DFT results

According to PBE, La2O3 (space group P6/mmm) (P-62m before relaxation) (remark: doubtful) has an ε(0) of 23.1. In the lab, La2O3 (P-3m1) shows a static permittivity of 30 (approximate).
According to r2SCAN, WRu (space group Fd-3m) has an enthalpy of formation of 0.17 eV/atom.
According to GFN1-xTB (tight binding), GeC7 (space group P-43m) (biaxial ε∥ = +1%, (001) plane) has a V/N of 7.2 Å³ per atom.
According to LDA, gamma-Nb4N3 has a DOS within ~0.2 eV of EF of 0.389 states/eV per atom.
According to PBE, MnFe (space group P4/mmm) (remark: doubtful) has a V/N of 10.6 Å³ per atom.
According to r2SCAN, Al5P4As (space group Imm2) has a mh* (harmonic average over directions) of 0.450 m_0.
According to PET-MAD-S 1.6 (machine-learned potential), ordered HgS0.2Se0.8 (space group R3m) (-2% strain applied along the [0001] axis) has an E_strained − E_unstrained of 1.901 meV/atom and a uniaxial stress σ (positive in tension) of -1.056 GPa.
According to MACE-MPA-0 (machine-learned potential), CaSc2ZrO6 (space group R32) (remark: without LO-TO splitting) has a top zone-centre optical mode of 690 cm⁻¹.
According to LDA, Pb3ZrTi2O9 (space group Pmm2) (biaxial ε∥ = +1.5%, (100) plane) has a V/N of 13.1 Å³ per atom.
At the PBEsol level, Ta3AlC4 (space group Cmmm) shows a calculated density of 12.04 g/cm3, an avg. NN distance rNN of 2.187 angstrom, a cell parameter a of 6.215 angstrom, a lattice parameter b of 8.820 angstrom, a lattice parameter c of 3.109 angstrom and an average of the 6 shortest interatomic distances from the Al site of 2.175 angstrom.
At the LDA level, BaSrHf2O6 (space group P4/mmm) (remark: doubtful) shows an avg. NN distance rNN of 2.210 angstrom and a lattice parameter c of 8.196 angstrom.
At the PBE level, La2NiIn5Ga5 (space group I-4m2) (biaxial ε∥ = -0.8%, (001) plane) shows a cell parameter a of 4.574 angstrom, a lattice parameter c of 29.31 angstrom, a calculated density of 6.818 g/cm3, an avg. NN distance rNN of 2.776 angstrom, a minimum first-shell distance around Ni of 2.606 angstrom and a longest center-to-vertex distance in the Ni coordination polyhedron of 2.607 angstrom.
According to PBEsol, L12 HfRh3 (at 15 GPa) has a DOS within ~0.2 eV of EF of 0.782 states/eV per atom, a Fermi-surface average of vF of 4.736 10⁵ m/s and a melting temperature of 2851 K. In experiments on HfRh3 (Pm-3m) at ambient pressure, the melting point is 2278 K (quoted from Okamoto's review of the experimental Hf-Rh phase diagram).
At the SCAN level, HfTi2IrSi4 (space group Pm) (+2.4% (001) biaxial strain, out-of-plane dimension fixed) shows a DOS within ~0.2 eV of EF of 0.479 states/eV per atom.
At the PET-OMat-S (machine-learned potential) level, TaMnFe (space group Amm2) (-1% strain applied along the [100] axis) shows a V/N of 12.8 Å³ per atom.
According to B3LYP, SnO2 (space group Fd-3m) has a calculated lowest direct band-gap energy E_dir of 3.167 eV. Experiment gives SnO2 (P42/mnm) a band gap of 3.5 eV (approximate).
At the LDA level, Ba2FeTaO6 (space group Fm-3m) shows a largest local spin magnetic moment μ_spin of 3.832 Bohr magnetons.
According to HSE06@PBE, NaSrP (space group P-62m) (biaxial ε∥ = +1%, (0001) plane) has a calculated lowest direct band-gap energy E_dir of 1.868 eV.
At the PBEsol level, CsSr2AsCl2 (space group P-6m2) shows a V/N of 33.2 Å³ per atom.
At the PW91 level, WNiAl3 (space group I4mm) shows a DOS within ~0.2 eV of EF of 0.643 states/eV per atom.
According to MACE-MPA-0 (machine-learned potential), HfTi4Al2N7 (space group R3m) (remark: without LO-TO splitting) has a top zone-centre optical mode of 705 cm⁻¹.
According to r2SCAN, TiSnSi2O8 (space group P3) (at 1.5 GPa) has a calculated lowest direct band-gap energy E_dir of 4.345 eV.
At the PET-OMat-S (machine-learned potential) level, beta-HgS shows a shear modulus (VRH average) of 17.30 GPa, a Hill-averaged Young's modulus of 46.21 GPa, a ΔE relative to P63mc (form 1) of -0.16 meV/atom, a νH of 0.336, a polycrystalline longitudinal sound velocity of 3.127 km s⁻¹ and an isotropic aggregate VS of 1.554 km s⁻¹. Experiment gives HgS (cinnabar, P3121) a longitudinal speed of sound of 2.4 km/s and a transverse speed of sound of 1.27 km/s.
According to r2SCAN, FeGe2SeTe2 (space group P3m1) (remark: not the ground state) has an enthalpy of formation of 0.03 eV/atom.
At the PBE level, Li2TiO3 (space group C2/m) (ordered, space group C2/m, 50% unlike pairs) shows a relative energy vs. C2/c ordering of -0.007 meV/atom.
At the r2SCAN level, WTi3O8 (space group P2/m) (shear strain of +1.5% between the [010] and [001] directions) (remark: doubtful) shows a DOS within ~0.4 eV of EF of 0.388 states/eV per atom.
At the r²SCAN+D3(BJ) level, ScTaO4 (space group P-4m2) shows a mh* (harmonic average over directions) of 1.240 m_0.
At the PET-OMAD-S (machine-learned potential) level, W3GeSi5 (space group Cm) (-1.5% uniaxial strain along [010]) shows a V/N of 13.5 Å³ per atom.
At the PBE level, PbMg2SSe2 (space group P-3m1) shows a V/N of 22.8 Å³ per atom.
According to PET-OMAD-S (machine-learned potential), CuGaS2 (space group P3m1) (biaxial ε∥ = -2%, (10-10) plane) has an E_strained − E_unstrained of 5.400 meV/atom and a ⟨σ∥⟩ (tension positive) of -2.401 GPa.
At the vdW-DF-cx level, LiSbTe2 (space group P-3m1) (uniaxial ε_[0001] = -3%, ε⊥ = 0) shows a calculated Eg of 0.57 eV.
According to PET-OMAD-S (machine-learned potential), AgCuAl (space group P3m1) (+1.2% uniaxial strain along [0001]) has an E_strained − E_unstrained of 1.129 meV/atom and a uniaxial stress σ (positive in tension) of 2.142 GPa.